{"compound": "tetragonal Hf2Mn", "space_group": "I4/mmm", "method": "PET-OMat-S (machine-learned potential)", "c44 [GPa]": 14.04, "Poisson's ratio from the Hill-averaged bulk and shear moduli": 0.392, "longitudinal sound velocity vl (polycrystalline) [km/s]": 3.460, "speed of sound (shear waves, polycrystal) [km/s]": 1.461, "θD from the mean sound velocity [K]": 187.8}
{"compound": "trigonal NaInSe2", "space_group": "P-3m1", "system": "under biaxial strain of -3% in the (0001) plane", "method": "PET-OMat-S (machine-learned potential)", "volume per atom [A^3/atom]": 24.0, "observed": "unstrained NaInSe2 (R-3m): volume 23.79 Å³/atom (diffraction)"}
{"compound": "trigonal ordered Hf0.5Zr0.5STe", "space_group": "P-3m1", "method": "r2SCAN+rVV10", "softest optical mode frequency at q = 0 (negative if unstable) [cm^-1]": 25.55}
{"compound": "cubic ordered Cd2Si0.5Ge0.5O4", "space_group": "F-43m", "system": "constrained to the Zn4SiGeO8 lattice", "method": "HSE06", "calculated minimum direct band gap [eV]": 3.928}
{"compound": "Rb2In2PbSn", "space_group": "P4mm", "method": "MS-PBEl", "volume per atom [A^3/atom]": 38.2}
{"compound": "Hf2ZrSiO8", "space_group": "I-42m", "method": "PBEsol", "calculated minimum direct band gap [eV]": 4.223}
{"compound": "trigonal TaTi2W3C3", "space_group": "P3m1", "method": "WC", "remark": "doubtful: it includes the strain energy of another functional's geometry", "formation energy [eV per atom]": -0.46}
{"compound": "CoNi3", "space_group": "I4/mmm", "method": "PBEsol", "volume per atom [A^3/atom]": 10.4}
{"compound": "monoclinic Ta5Ru", "space_group": "C2/m", "method": "PET-OMat-S (machine-learned potential)", "volume per atom [A^3/atom]": 17.4}
{"compound": "monoclinic TlCu3Se2", "space_group": "C2/m", "method": "HSE06", "volume per atom [A^3/atom]": 20.3}
{"compound": "monoclinic ZrWSn2S8", "space_group": "C2/m", "method": "PET-MAD-S 1.6 (machine-learned potential)", "G_Hill [GPa]": 24.81, "aggregate Young's modulus Y (VRH) [GPa]": 61.14, "Poisson's ratio from the Hill-averaged bulk and shear moduli": 0.232, "longitudinal sound velocity vl (polycrystalline) [km/s]": 3.962, "speed of sound (shear waves, polycrystal) [km/s]": 2.340, "θD from the mean sound velocity [K]": 269.5}
{"compound": "monoclinic La4Se3SCl4", "space_group": "Pm", "method": "HSE06", "calculated band gap Eg [eV]": 2.18}
{"compound": "BaTaNbO6", "space_group": "Cm", "system": "+1.5% uniaxial strain along [001]", "method": "HSE06+BSE", "EB of the lowest-lying direct exciton [eV]": 1.159, "energy of the first bright exciton [eV]": 4.410, "refractive index at 589 nm including excitonic effects": 2.069}
{"compound": "trigonal ordered PtS0.6SeTe0.4", "space_group": "P3m1", "system": "under 6 GPa pressure", "method": "r2SCAN+D3(BJ)", "remark": "without LO-TO splitting", "highest phonon wavenumber at q = 0 (without LO–TO splitting) [cm^-1]": 320}
{"compound": "orthorhombic MoAu5", "space_group": "Cmmm", "method": "EAM (force field)", "remark": "not the ground state", "G_Hill [GPa]": 27.00, "aggregate Young's modulus Y (VRH) [GPa]": 76.62, "Poisson's ratio from the Hill-averaged bulk and shear moduli": 0.419, "longitudinal sound velocity vl (polycrystalline) [km/s]": 3.326, "speed of sound (shear waves, polycrystal) [km/s]": 1.244, "θD from the mean sound velocity [K]": 163.0}
{"compound": "cubic Pt6MgAl", "space_group": "Fm-3m", "method": "r²SCAN", "formation energy [eV per atom]": -0.68}
{"compound": "monoclinic Hf2TiS5Se", "space_group": "Cm", "system": "uniaxial strain ε = +4.5% along [100]", "method": "r2SCAN+D3(BJ)", "remark": "without LO-TO splitting", "highest phonon wavenumber at q = 0 (without LO–TO splitting) [cm^-1]": 343}
{"compound": "tetragonal Mo2Co", "space_group": "I4/mcm", "method": "PET-OMat-S (machine-learned potential)", "G_Hill [GPa]": 92.59, "aggregate Young's modulus Y (VRH) [GPa]": 246.5, "c11 [GPa]": 351.7, "c12 [GPa]": 201.4, "c13 [GPa]": 177.6, "c33 [GPa]": 369.4}
{"compound": "CaLaLuZn", "space_group": "I4/mmm", "method": "PET-OMat-S (machine-learned potential)", "formation energy [eV per atom]": -0.10}
{"compound": "tetragonal BeCdSi2P4", "space_group": "I-4", "method": "HSE06", "volume per atom [A^3/atom]": 18.8}
{"compound": "alpha-scandium", "method": "MS-B86bl", "average DOS within approximately ±0.4 eV of the Fermi level [states/eV per atom]": 1.735, "Drude ħω_p (rms average over x, y and z) [eV]": 3.677, "Drude plasma frequency for light polarized in the basal plane [eV]": 3.052, "Drude plasma frequency for light polarized along c [eV]": 4.683, "orientation-averaged ρλ product [10⁻¹⁶ Ω m²]": 9.271, "product of resistivity and electron mean free path in the ab plane [10⁻¹⁶ Ω m²]": 15.00}
{"compound": "tetragonal ordered Cs0.5Rb0.5HBr2", "space_group": "I422", "method": "WC", "G_Hill [GPa]": 5.59, "aggregate Young's modulus Y (VRH) [GPa]": 14.38, "c11 [GPa]": 18.50, "c12 [GPa]": 10.65, "c13 [GPa]": 6.99}
{"compound": "Ti2CN", "space_group": "Pnnm", "method": "PET-MAD-S 1.6 (machine-learned potential)", "volume per atom [A^3/atom]": 9.9}
{"compound": "rhombohedral ZnBi2Te", "space_group": "R3m", "method": "SCAN+rVV10", "volume per atom [A^3/atom]": 33.0}